Q: What does r²SCAN give for MnRu2Zn (R-3m)?
A: The magnetic moment is 0.00 Bohr magnetons per atom.

Q: What does TASK give for PbGe₂Si₅ (Pmm2) (under 4 GPa pressure) (remark: doubtful: so small a gap may close between the k-points)?
A: The strong-absorption onset (α = 10 μm⁻¹) is 2.383 eV, the reflectance at 589 nm is 37.04 %, the n at 589 nm is 4.093, the Im(ñ) at 589 nm is 0.254, the n at 193 nm is 1.378 and the Im(ñ) at 193 nm is 2.888.

Q: What does r²SCAN give for Ga₂AgPd (P4/mmm)?
A: The average volume per atom is 15.7 A^3/atom.

Task: estimate the r²SCAN result for germanium carbide (P3m1) (under 5 GPa pressure).
Answer: calculated energy gap 2.15 eV

Q: What does PET-OMat-S (machine-learned potential) give for Ga₃InPAs₃ (P3m1)?
A: The formation energy is -0.28 eV atom⁻¹.

Q: What does r2SCAN+D3(BJ) give for La₂CAt₂ (P-3m1)?
A: The m_e* is 0.57 m0.

Task: estimate the r²SCAN result for PbTm₃B (Pm-3m).
Answer: average volume per atom 24.8 A^3/atom

Task: estimate the PBE0-1/3 result for magnesium germanium arsenide (I-42d).
Answer: calculated energy gap 2.63 eV

Task: estimate the revM06 result for C₆H₁₀O₆ (C2) (under 6 GPa pressure).
Answer: calculated direct gap E_g,dir 7.833 eV

Task: estimate the PET-OMAD-S (machine-learned potential) result for HfIn₂C (P6₃/mmc) (remark: doubtful: it relaxed to a cell whose proportions differ from the given one's by over 8%).
Answer: average volume per atom 18.1 A^3/atom

Q: What does optPBE-vdW give for RhNi₄ (I4/m)?
A: The magnetic moment is 0.70 Bohr magnetons per atom.

Task: estimate the GGA-PBE result for Ni₄HoC₄ (P4₂/nmc).
Answer: formation energy 0.19 eV atom⁻¹

Task: estimate the PET-OMat-S (machine-learned potential) result for ZnCo₂Lu₃ (P4/mmm).
Answer: average volume per atom 18.8 A^3/atom

Experiment gives unstrained Hf3N4 (I-43d) a band gap of 2.05 eV (soft X-ray absorption and emission spectroscopy).
Q: What does QSGW give for c-hafnium(IV) nitride ((110) biaxial strain, ε = -3%)?
A: The calculated direct gap E_g,dir is 1.988 eV.

Q: What does GGA-PBEsol give for Rh₃Cr (Pm-3m) (uniaxially strained by +1.2% along [111])?
A: The DOS near E_F (about ±0.2 eV) is 0.920 states/eV per atom, the Fermi-surface average of v_F is 4.898 10⁵ m/s, the spin polarization near E_F is 38.89 %, the maximum site-projected spin moment is 1.703 μB, the ΔE vs. the undeformed cell is 2.902 meV atom⁻¹ and the uniaxial stress (tension positive) is 6.093 GPa.

Task: estimate the r²SCAN result for K2Ti4O9 (C2/m) (-1.2% uniaxial strain along [010]) (remark: doubtful: the k-points may have missed a band edge, or a crossing of bands).
Answer: m_e* 2.42 m0

Q: What does PET-OMat-S+D3(BJ) (machine-learned potential) give for HgCuLiSiS₄ (I-4) (remark: without LO-TO splitting)?
A: The highest optical phonon frequency at Γ is 521 1/cm.

Task: estimate the optB88-vdW result for dihafnium selenide (P6₃/mmc).
Answer: formation energy -0.87 eV atom⁻¹

Task: estimate the rSCAN result for Sn₂Au₃Ni₃ (Pm) (+1.6% (001) biaxial strain, out-of-plane dimension fixed).
Answer: DOS near E_F (about ±0.2 eV) 0.527 states/eV per atom

Task: estimate the HSE result for AlTlCs₂Cl₆ (Fm-3m) ((111) biaxial strain, ε = -1.5%).
Answer: calculated direct gap E_g,dir 5.157 eV, hole effective mass (harmonic mean over directions) 1.182 m0, ΔE vs. the undeformed cell 0.865 meV atom⁻¹ and average in-plane stress (tensile positive) -0.284 GPa

In the lab, Sc2O3 (Ia-3) shows a volume of 11.80 Å³/atom (diffraction).
Q: What does LDA give for scandium oxide (R3m)?
A: The average volume per atom is 11.7 A^3/atom.

Task: estimate the LDA result for MoTa₂Ti (F-43m) (remark: doubtful: it includes the strain energy of another functional's geometry).
Answer: total-energy difference E − E_Immm 49.94 meV atom⁻¹

Q: What does r2SCAN0 give for LuLaH₂O₂S₂ (Pm)?
A: The calculated direct gap E_g,dir is 4.938 eV.

Q: What does vdW-DF-cx give for VK₂Br₆ (Fm-3m) (spin-polarized, FM)?
A: The DOS near E_F (about ±0.4 eV) is 0.444 states/eV per atom, the spin polarization near E_F is 95.38 % and the maximum site-projected spin moment is 1.086 μB.